crystal & symmetry & case & theory & remark & enthalpy of formation [eV atom⁻¹] & experimental value \\
\hline
LiS$_2$O$_2$Cl & Imm2, orthorhombic & - & PBE+D3(BJ) & - & 0.15 & - \\
InBSb2 & P3m1 & - & LDA & - & 0.44 & - \\
Ni$_4$CoSi$_{10}$ & R$\bar{3}$m, rhombohedral & - & PBEsol & - & -0.50 & - \\
SnGeBi$_2$Sb$_2$Se$_8$ & P2, monoclinic & - & MACE-MPA-0 (machine-learned potential) & - & -0.25 & - \\
Sn$_2$Li$_7$ & Cmmm, orthorhombic & - & PBE & - & -0.38 & formation enthalpy -360.9 kJ/mol (powder, calorimetry) \\
Sn$_2$Ag$_3$Cu$_3$ & Pmm2, orthorhombic & - & PBEsol & - & 0.03 & - \\
Re$_2$ZrHfSi$_2$ & Pm, monoclinic & - & r2SCAN & doubtful: it includes the strain energy of another functional's geometry & -0.85 & - \\
SnZnCTe & I2$_1$2$_1$2$_1$, orthorhombic & - & WC & doubtful: it includes the strain energy of another functional's geometry & 0.52 & - \\
TlZr & P4/nmm, tetragonal & - & PBEsol & - & -0.02 & - \\
PtTaSe$_4$ & P2/m, monoclinic & - & PBE & doubtful: it includes the strain energy of another functional's geometry & -0.47 & - \\
ZrHf$_2$GeO$_8$ & C2/m, monoclinic & - & PBE & - & -2.79 & - \\
PbHfSr$_2$O$_6$ & I4/m, tetragonal & - & r2SCAN & - & -2.84 & - \\
CuCoLa$_2$Sb$_4$ & P$\bar{4}$m2, tetragonal & - & PET-OMat-S (machine-learned potential) & - & -0.66 & - \\
AlGa$_3$Sb$_4$ & P3m1, trigonal & - & PET-MAD-S 1.6 (machine-learned potential) & - & -0.23 & - \\
Ge$_7$Si & Amm2, orthorhombic & - & PW91 & - & 0.01 & - \\
Sn$_7$Si & P3m1, trigonal & - & r2SCAN & - & 0.08 & - \\
Ag$_4$ScKO$_4$ & I$\bar{4}$m2, tetragonal & - & LDA & doubtful: it includes the strain energy of another functional's geometry & -1.06 & - \\
CdHgZnSe3 & C2221 & - & PET-OMat-S (machine-learned potential) & - & -0.49 & - \\
AlBNAs & R3m, rhombohedral & - & PBE & doubtful: it includes the strain energy of another functional's geometry & -0.53 & - \\
willemite-II trisilicon tetranitride & I$\bar{4}$3d, cubic & - & r2SCAN & doubtful: it includes the strain energy of another functional's geometry & -1.12 & Si3N4 (P63): formation enthalpy -828 kJ/mol (powder, 298.15 K, fluorine combustion calorimetry) \\
Pb4Sn3Se7 & R-3m & R-3m order with 43% unlike pairs & MACE-MPA-0 (machine-learned potential) & - & -0.51 & - \\
WSi2 & Fm-3m & - & PBEsol & - & 0.47 & WSi2 (I4/mmm): formation enthalpy -22.4 kcal/mol (298 K) \\
GaInAs$_2$ & R$\bar{3}$m, rhombohedral & - & PBE & - & -0.03 & - \\
Hf$_2$SrSnO$_6$ & Amm2, orthorhombic & - & PBEsol & doubtful: it includes the strain energy of another functional's geometry & -2.94 & - \\